Computed values

Calculations on hexagonal LaBr3 with PBE yield a V/N of 32.3 Å³ per atom. When it is measured, the volume is 30.98 Å³/atom (diffraction). With r2SCAN+rVV10, we obtain for Hg3Tc2O8 in P-1 a V/N of 17.6 Å³ per atom. With r2SCAN, we obtain for Ba3NiS5 in I4/mcm a V/N of 26.7 Å³ per atom. With r2SCAN, we obtain for cubic NaCu3Mg4O12 in Im-3 a V/N of 10.6 Å³ per atom. With r2SCAN, we obtain for monoclinic NaMn(SO4)F in C2/c a V/N of 12.4 Å³ per atom. With r2SCAN, we obtain for KHgF3 in Pnma a V/N of 17.2 Å³ per atom. In experiments on KHgF3 (Cmmm), the volume is 17.15 Å³/atom (diffraction). With r2SCAN+rVV10, we obtain for orthorhombic CsTl4I5 in Cmcm a V/N of 40.6 Å³ per atom. Calculations on NaBaSbO3 in P63 with PBE yield a V/N of 20.5 Å³ per atom. With r2SCAN, we obtain for PrAsO4 in I41/a a V/N of 13.0 Å³ per atom. Calculations on hexagonal PrAuSn in P63mc with r2SCAN yield a V/N of 25.5 Å³ per atom. With r2SCAN+rVV10, we obtain for monoclinic RbTl3PbS3 in P21/m a V/N of 30.5 Å³ per atom. Calculations on tetragonal HfFeRu4Ge2 in I41/amd with r2SCAN+rVV10 yield a V/N of 14.0 Å³ per atom. With r2SCAN+rVV10, we obtain for orthorhombic GdPtCu2Zn2 in C2221 a V/N of 14.9 Å³ per atom. Calculations on O3-NaTiO2 in R-3m with r2SCAN+U+rVV10 yield a V/N of 10.9 Å³ per atom. With PBE, we obtain for vacancy-ordered double perovskite Cs2HfCl6 a V/N of 34.5 Å³ per atom. With r2SCAN, we obtain for monoclinic K3LiIrO4 in C2/m a V/N of 17.5 Å³ per atom. Calculations on cubic Ti2Rh6H in Fm-3m with r2SCAN yield a V/N of 12.6 Å³ per atom. With r2SCAN, we obtain for rhombohedral CaCdF4 in R-3m a V/N of 13.2 Å³ per atom. Calculations on monoclinic CoFeVO4 in Pm with r2SCAN+U yield a V/N of 10.6 Å³ per atom. Calculations on cubic YRu2 in Fd-3m (nonmagnetic calculation) with r2SCAN yield a V/N of 17.6 Å³ per atom. With r2SCAN, we obtain for hexagonal Ca2Rh6Pt3B6 in P6/mmm a V/N of 13.9 Å³ per atom. With r2SCAN, we obtain for rhombohedral ordered LaAs0.25P0.75 in R-3m a V/N of 28.4 Å³ per atom. With r2SCAN, we obtain for orthorhombic WO(PO4) in Pnma a V/N of 14.1 Å³ per atom. When WO(PO4) (Pna21) is measured, the volume is 13.67 Å³/atom (diffraction). With r2SCAN, we obtain for trigonal LiFeSe2 in P3m1 a V/N of 23.2 Å³ per atom.